DFT results

Compound & Symmetry & System & Theory & Remark & Result & lab value \\
\hline
MnTe & P63/mmc & +3.38% shear strain between [0001] and [11-20] & rSCAN & doubtful & density of states within about 0.2 eV of the Fermi energy 0.029 states/eV per atom & - \\
NiAuIn2 & P2/m & - & LDA & - & formation energy from the elements -0.16 eV/atom & - \\
orthorhombic NbWO$_5$ & Pmmm, no. 47 & - & r2SCAN & - & density of states within about 0.4 eV of the Fermi energy 0.299 states/eV per atom & - \\
Al2PAs & Cm & - & r2SCAN & - & unit-cell parameter a 17.17 Å; cell parameter along the b axis 3.941 Å; lattice parameter c 7.886 Å; mass density 3.067 g/cm³; average nearest-neighbor distance 2.399 Å; conventional unit cell angle β 103.3 deg & - \\
orthorhombic CrMoN$_2$ & Pmm2, no. 25 & -1% biaxial strain parallel to (001) & PBEsol & - & density of states within about 0.2 eV of the Fermi energy 0.627 states/eV per atom; mean magnitude of the group velocity on the Fermi surface 3.480 10⁵ m/s & - \\
trigonal SnGe$_2$S$_3$ & P3m1, no. 156 & - & PBEsol & doubtful & Poisson's ratio (Hill) 0.248; aggregate compressional wave velocity V$_P$ 4.401 km/s; polycrystalline transverse sound velocity 2.547 km/s; Debye temperature from elastic constants 307.0 K & - \\
trigonal In$_2$Ge$_2$O$_5$ & P$\bar{3}$m1, no. 164 & - & PBE & - & calculated E$_{gap}$ 0.27 eV & - \\
cubic BaSnO$_3$ & Pm$\bar{3}$m, no. 221 & ε_[110] = +1.5%, uniaxial & rigid-ion Morse (force field) & - & minimum optical phonon frequency ω$_{min}$ at the Γ point (imaginary modes negative) 134.4 cm^-1 & - \\
tetragonal Ti$_2$Rh$_3$Co$_3$ & P$\bar{4}$m2, no. 115 & - & PBE & - & unit-cell parameter a 3.718 Å; lattice parameter c 7.478 Å; mass density 9.336 g/cm³; average nearest-neighbor distance 2.599 Å; minimum first-shell distance around Ti 2.589 Å; first-shell Ti bond distance (max.) 2.685 Å & - \\
elpasolite Rb$_2$KScF$_6$ & - & - & PBE & doubtful & reciprocal of the direction-averaged inverse hole effective mass 5.602 m_0 & - \\
orthorhombic Ge$_2$N$_2$O & Imm2, no. 44 & - & PBEsol & - & low-frequency dielectric constant 7.9 & - \\
alpha-CsCl & - & +1.5% biaxial strain parallel to (110) & GW (G₀W₀@PBE) & - & calculated direct band gap 7.392 eV & unstrained CsCl (Pm-3m): band gap 8.3 eV \\
TaMoSe4 & P-6m2 & - & PBE+D3(BJ) & - & elastic modulus C$_{33}$ 66.01 GPa; elastic modulus C$_{44}$ 15.52 GPa; Drude ħω_p (rms average over x, y and z) 2.007 eV; intraband plasma frequency ω$_p$ (E ∥ ab) 2.400 eV; ω$_p$ ∥ c 0.753 eV; ⟨ρλ⟩ (orientational average) 31.77 10⁻¹⁶ Ω m² & - \\
RuNiSi2 & P21 & -0.8% uniaxial strain along [001] & PBEsol & - & first-shell Si bond distance (max.) 2.910 Å; mean transverse normal strain 0.261 % & - \\
Sb & R-3m & started as P21/m & LDA & - & volume per atom 28.8 Å³ per atom & Sb (Pm-3m): volume 31.55 Å³/atom (diffraction) \\
trigonal Hg$_6$S$_2$Se$_3$Te & P3m1, no. 156 & - & r2SCAN & - & unit-cell parameter a 4.355 Å; lattice parameter c 21.42 Å; mass density 7.705 g/cm³; average nearest-neighbor distance 2.637 Å; minimum first-shell distance around Te 2.784 Å; first-shell Te bond distance (max.) 2.840 Å & - \\
hexagonal Fe$_6$GaBi & P$\bar{6}$m2, no. 187 & ferromagnetically ordered & r2SCAN & - & net magnetization 2.02 μB/atom & - \\
SnSi4C5 & P3m1 & -3.6% biaxial strain in the (0001) plane & r2SCAN & - & strain energy per atom 53.35 meV/atom; average in-plane stress (tensile positive) -22.02 GPa & - \\
cubic Cs$_2$AuInBr$_6$ & Fm$\bar{3}$m, no. 225 & under 0.5 GPa pressure & PET-OMat-S (machine-learned potential) & - & volume per atom 34.4 Å³ per atom & - \\
rhombohedral PbSiGe$_2$ & R3m, no. 160 & -3% [1$\bar{1}$00] uniaxial strain, lateral dimensions fixed & LAK & - & density of states within about 0.2 eV of the Fermi energy 0.108 states/eV per atom & - \\
triclinic Zr$_3$Se$_2$S$_4$ & P$\bar{1}$, no. 2 & - & PET-OMAD-S+D3(BJ) (machine-learned potential) & - & formation energy from the elements -1.57 eV/atom & - \\
MgMn4S6 & R-3 & - & r2SCAN & - & net magnetization 0.05 μB/atom & - \\
orthorhombic WMo$_2$ & Fmmm, no. 69 & - & rev-vdW-DF2 & - & volume per atom 15.8 Å³ per atom & - \\
27R-SiC & - & +1% biaxial strain parallel to (0001) & PBEsol & - & out-of-plane strain ε$_⊥$ for the (0001) orientation -0.205 % & - \\